Simulation summary

formula, symmetry, system, lab value, theory, remark, magnetic moment per atom [μB per atom]
Pb2HfVO6, P4mm, -, -, PBE+U, -, 0.0
trigonal FeTa5B4, "P-3m1, No. 164", -, -, PBE, -, 0.2
orthorhombic MnZnTe2, "Pmmm, No. 47", (010) in-plane biaxial strain of +0.75%, -, LDA, -, 0.0
Sr2MnAlO6, P4/mmm, on the lattice of Sr2MnFeO6, -, PBE, -, 0.2
rhombohedral SmCa, "R-3m, No. 166", -, -, PBE, -, 3.3
tetragonal VHfO4, "I-4m2, No. 119", (001) in-plane biaxial strain of -1%, -, PBE, -, 0.2
tetragonal Al5CoW2, "P4/mmm, No. 123", "+1.5% strain along [100], no Poisson relaxation", -, PW91, -, 0.2
cubic MnTe2, "Fd-3m, No. 227", -, -, HSE06, -, 1.0
rhombohedral PdCo, "R-3m, No. 166", [0001] axis strained uniaxially by +0.75%, "unstrained PdCo (alloy, Fm-3m): saturation moment per atom = 1.165 μB (magnetic induction)", PBE, -, 1.1
cubic MnTe, "Fm-3m, No. 225", -, -, SCAN, not the ground state, 2.5
orthorhombic CoFeMn2, "Pmmm, No. 47", -, -, PBE, -, 1.6
cubic Sn3Fe13, "Pm-3m, No. 221", at a pressure of 5 GPa, -, PBE, -, 1.7
monoclinic Fe3Ru3La2Si4, "P2/m, No. 10", [010] axis strained uniaxially by -1.5%, -, WC, -, 0.3
LiNbO3-type TiMnO3, -, (0001) in-plane biaxial strain of -1.5%, -, mBJ, -, 0.0
Sr2CoWS6, Fm-3m, at 8 GPa, -, revTPSS, -, 0.1
hexagonal InCrScC, "P-6m2, No. 187", fixed ScNbInC cell, -, r²SCAN, -, 0.6
trigonal Gd2O3, "P-3m1, No. 164", fixed Y2O3 cell, -, LDA, -, 2.8
trigonal NiPtFe, "P3m1, No. 156", (0001) in-plane biaxial strain of -1%, -, LDA, -, 1.2
tetragonal ZnFeO2, "P4mm, No. 99", -, -, rVV10, -, 0.8
orthorhombic Pd2CoAs, "Pnma, No. 62", -, -, PBE, -, 0.0
tetragonal Co2PdMn, "P4mm, No. 99", -, -, r²SCAN, -, 1.9
CdCr2Al2O7, C2/c, -, -, r²SCAN, -, 0.5
Mn3Fe3GaBi, P-6m2, -, -, PBE, -, 1.5
KMnAs, P4/nmm, -, -, PBEsol, -, 0.0
Mn3Ni4AgO12, R-3, -, -, PBE+U, -, 0.7
tetragonal CrTiC2, "P4/mmm, No. 123", -, -, PBE, -, 0.3
CoClI, -, isolated sheet, -, HSE06, -, 1.0
LiMnMo2O8, C2/c, -, -, PBE+U, -, 0.3
rhombohedral MoCrC2, "R-3m, No. 166", (0001) in-plane biaxial strain of -2%, -, PBE, -, 0.4
orthorhombic Mn2O3, "Cmcm, No. 63", -, -, PW91, -, 1.4
tetragonal SnNiCu2S4, "I-42m, No. 121", -, -, PBEsol, -, 0.1
tetragonal NiCoFe, "I4mm, No. 107", -, "Fe0.333Co0.333Ni0.333 (alloy, Fm-3m): saturation moment per atom = 1.702 μB (5 K, SQUID magnetometry)", LDA, -, 1.6